Simulation summary

cubic perovskite MoCaO3, P = 6 GPa | DFT (PBE) | calculated band gap 0.00 eV
ZnMgO2 (P3m1) | DFT (PBE) | calculated lowest direct bandgap 1.734 eV; vs lab value: ZnMgO2 (alloy, P63mc): band gap 4.5 eV (film)